At the HSE06 level, NaBaI3 (Cmcm) shows a calculated bandgap of 4.3 eV.

According to PBE, Cs5Ag2F8 (Immm) has a net spin moment of 0.1 μ_B/atom.

According to HSE06, Cu2BeSiS4 (I-42m) has an enthalpy of formation of -0.7 eV per atom.

According to PBEsol, Cr3GeN (P-42_1m) has a crystal density of 7.45 g/cc and a DOS at EF of 0.78 per eV per atom.

At the r2SCAN level, Sr2Ir3Zn (P6_3/mmc) shows a crystal density of 11.74 g/cc, a cohesive energy (E_coh) of 4.71 eV per atom and a DOS at EF of 0.667 per eV per atom.

At the r2SCANh level, Nowotny–Juza LiCdP shows a calculated lowest direct bandgap of 1.58 eV and a crystal density of 4.44 g/cc. In the lab, LiCdP (F-43m) shows a band gap of 1.3 eV (half-Heusler).

According to r2SCAN, YMn7O12 (Im-3) has a maximum magnetic moment on an individual atom of 3.43 μB, a μ0M of 1.61 T and a Fermi-level spin polarization magnitude of 100 %.

According to PBE, BaTaIr5B2 (P4/mmm) has an enthalpy of formation of -0.5 eV per atom.

At the G0W0@r2SCAN level, Ba3Hf2SnO9 (P-3m1) shows a calculated direct–fundamental quasiparticle gap difference (G₀W₀, electron–hole interaction neglected) of 0.22 eV.

At the r2SCAN level, Na2RuTaO6 (P2_1/c) shows a crystal density of 6.29 g/cc, an energy relative to competing phases of 20 meV per atom and a cohesive energy (E_coh) of 5.48 eV per atom.

According to r2SCAN, zircon-type holmium vanadate (remark: 4f moments left out) has a net spin moment of 0.0 μ_B/atom.

According to HSE06, sodium magnesium hydride (NaMgH3) (Pnma) has a calculated lowest direct bandgap of 4.53 eV.

According to HSE06+D3, zirconium silicon telluride (ZrSiTe) (P4/nmm) has an atomic volume of 20 Å^3/atom. In experiments on it, the volume is 21.58 Å³/atom (diffraction).

At the r2SCAN+rVV10 level, K2CuSb (Cmcm) shows a net spin moment of 0.0 μ_B/atom.

At the r2SCAN level, Y4Pt3Hg (Pm) shows a net spin moment of 0.0 μ_B/atom.

At the r2SCAN+D4 level, pentaboron nonahydride (B5H9) (I4mm) shows a lattice energy of 40.1 kJ mol⁻¹.

At the r2SCAN+rVV10 level, CsPd2Hg3 (P6/mmm) shows a calculated bandgap of 0.0 eV.

At the HSE06 level, lead metatantalate (PbTa2O6) (P-31m) shows a calculated lowest direct bandgap of 4.50 eV, a calculated Eg (with SOC) of 3.66 eV, a crystal density of 8.38 g/cc and an energy relative to competing phases of 14 meV per atom.

According to r2SCAN+rVV10, BiCd2I7 (P-1) has a net spin moment of 0.0 μ_B/atom.

According to r2SCAN, ScRh4Zn3 (Im-3m) has an enthalpy of formation of -0.6 eV per atom.

At the r2SCAN level, MnCuGe (Pnma) shows a crystal density of 7.47 g/cc, a cohesive energy (E_coh) of 3.78 eV per atom and a DOS at EF of 0.33 per eV per atom.

At the r2SCAN level, Sm3Bi (I-4) shows an atomic volume of 33 Å^3/atom.

According to r2SCAN, Ca3MnN3H (P6_3/m) has a crystal density of 3.26 g/cc, an energy relative to competing phases of 22 meV per atom and a cohesive energy (E_coh) of 4.24 eV per atom.

At the r2SCAN level, Li2PdSb (F-43m) shows a net spin moment of 0.0 μ_B/atom.

According to HSE06, KZnAs (P-6m2) has an enthalpy of formation of -0.5 eV per atom.

At the PBE level, LaRh2Ga3 (P6/mmm) shows an enthalpy of formation of -0.7 eV per atom.

According to r2SCAN, Li2C3Se (P-3m1) has an atomic volume of 15 Å^3/atom.

At the r2SCAN level, Hg2NiWO6 (P1) shows a crystal density of 8.26 g/cc, an energy relative to competing phases of 133 meV per atom and a cohesive energy (E_coh) of 4.28 eV per atom.

At the r2SCAN+rVV10 level, CdMn2Cl6 (P-31m) shows a maximum magnetic moment on an individual atom of 4.45 μB, a μ0M of 0.00 T and an energy by which FM order is favored over the best competing order of -1 meV per magnetic atom.

At the r2SCAN level, ScZrBe4 (F-43m) shows an atomic volume of 13 Å^3/atom.

According to r2SCAN+U, NiFe3O5F (P2_1/c) has a crystal density of 5.27 g/cc and an energy relative to competing phases of 29 meV per atom.

At the optB86b-vdW level, NbI5 (P63/mmc) shows a net spin moment of 0.0 μ_B/atom.